First-principles data

orthorhombic Ti2B3 in Cmcm by DFT-r2SCAN -> V/N 9.3 Å³ per atom
tetragonal AgYCa2Te4 in I4/mmm, neutral tellurium monovacancy by r²SCAN+rVV10 -> change in total cell magnetization due to one vacancy 0.00 Bohr magnetons
orthorhombic Bi2Ca7SiO6 in Cmcm by DFT-r2SCAN -> ΔEf -2.58 eV/atom
monoclinic GaScCu2O4 in P2/m by DFT-HSE06 -> ΔEf -1.95 eV/atom
triclinic Co4(H2PO3)(H3PO2)(H2PO2)2Cl5·3H2O in P1 by r²SCAN+U+rVV10 -> bulk modulus B0 29 GPa
Fe2O(NO3)4 in Fdd2 by r²SCAN+U+rVV10 -> shear elastic modulus 7 GPa, Young's modulus E 19 GPa
monoclinic Ni3Hg2O8 in C2/m, (100) surface plane, on: cation by r²SCAN+U -> cation-site H2O adsorption energy -0.89 eV, cation-site NH3 adsorption energy -1.26 eV, cation-site adsorption energy of H2O relative to that of NH3 0.37 eV
rhombohedral CuIr2Rh2 in R-3m by DFT-r2SCAN -> shear elastic modulus 149 GPa, Young's modulus E 382 GPa
GaMoTe2S in R3m by r²SCAN+rVV10 -> total magnetic moment per atom 0.00 Bohr magnetons per atom
tetragonal BiOs2Hf3 in P4/mmm by DFT-r2SCAN -> D_calc 15.71 g/cm^3, energy above the convex hull of competing phases 142 meV atom⁻¹, cohesive energy of the solid 6.72 eV/atom, D(EF) 0.27 per eV per atom
triclinic WCdCa5O6F6 in P1, (001) surface plane by DFT-r2SCAN -> surface energy 0.79 J/m²
hexagonal ordered W0.5Mo0.5Te2 in P-6m2 by G0W0 with spin-orbit coupling -> theoretical band gap 0.88 eV
trigonal Ta2CSeS in P321 by r²SCAN+rVV10 -> total magnetic moment per atom 0.00 Bohr magnetons per atom
triclinic Mn6HgO13 in P-1, (001) surface plane, on: cation by r²SCAN+U -> cation-site H2O adsorption energy -1.02 eV, cation-site NH3 adsorption energy -1.65 eV, cation-site adsorption energy of H2O relative to that of NH3 0.63 eV
CsBO2 in R-3c by DFT-r2SCAN -> V/N 18.9 Å³ per atom [experiment: volume 18.71 Å³/atom (diffraction)]
Sr6Ti5IrV11MoO48 in P1 by DFT-HSE06 -> theoretical band gap 2.15 eV
tetragonal Zn2Ni5B2As in P4/mbm by DFT-r2SCAN -> shear elastic modulus 43 GPa, Young's modulus E 120 GPa
monoclinic V4O9 in C2/c by r²SCAN+U -> D_calc 2.91 g/cm^3, energy above the convex hull of competing phases 5 meV atom⁻¹ [experiment: V4O9 (orthorhombic, Pnma): density 3.77 g/cm³ (X-ray density)]
triclinic BeMn11MgCa5P12 in P1 by DFT-r2SCAN -> D_calc 3.55 g/cm^3, energy above the convex hull of competing phases 17 meV atom⁻¹, cohesive energy of the solid 3.98 eV/atom
cubic Os4FeMn3 in Im-3m by DFT-r2SCAN -> total magnetic moment per atom 1.61 Bohr magnetons per atom
Be3ZnGa4As4Te4 in P2221, (021) surface by r²SCAN+rVV10 -> surface energy 0.70 J/m²
Sc2V4O9 in P-3c1 by DFT-HSE06 -> theoretical band gap 2.55 eV
hexagonal Ga2Pt3Er in P63/mmc, (10-14) surface plane by DFT-r2SCAN -> vacuum work function 4.29 eV
rhombohedral Ba4Al6O14 in R3m by DFT-r2SCAN -> V/N 17.2 Å³ per atom
rhombohedral Ta8Ir8Sr15KO48 in R3 by DFT-r2SCAN (remark: the magnetic order is undecided) -> total magnetic moment per atom 0.01 Bohr magnetons per atom
orthorhombic MgYCsTe3 in Cmcm by r²SCAN+rVV10 -> D_calc 4.69 g/cm^3, energy above the convex hull of competing phases -10 meV atom⁻¹, cohesive energy of the solid 3.88 eV/atom
cubic WRb8P4 in Fd-3m by a learned potential, on slabs that it relaxed and DFT didn't -> weighted surface energy ⟨γ⟩ from the Wulff construction (slabs optimised with an ML potential, not with DFT) 0.20 J/m², area fraction of the dominant facet family in the Wulff shape (MLIP-relaxed slabs, no DFT relaxation) 84 %, Wulff shape flatness (MLIP-relaxed slabs, no DFT relaxation) 1, Wulff shape elongation (MLIP-relaxed slabs, no DFT relaxation) 1, ECS sphericity from MLFF-relaxed slabs without DFT relaxation 0.89
monoclinic Mo2V2O11 in P21/m by DFT-HSE06 -> theoretical minimum direct energy gap 3.32 eV, theoretical Eg (with SOC) 2.70 eV
tetragonal AcSr4AsSe4 in P4/nmm by r²SCAN+rVV10 -> V/N 31.1 Å³ per atom
NbP in I41md, (105) surface by DFT-r2SCAN -> surface energy 2.34 J/m²
trigonal Tl2Zr3N2 in P-3m1 by DFT-r2SCAN -> theoretical band gap 0.00 eV
rhombohedral InZn5Te6 in R3m, temperature: 640 by PET-MAD, by classical dynamics at 300 K -> coefficient of linear thermal expansion (CLTE) at 300 K from MD simulations using a universal machine-learning potential 12.3 ppm/K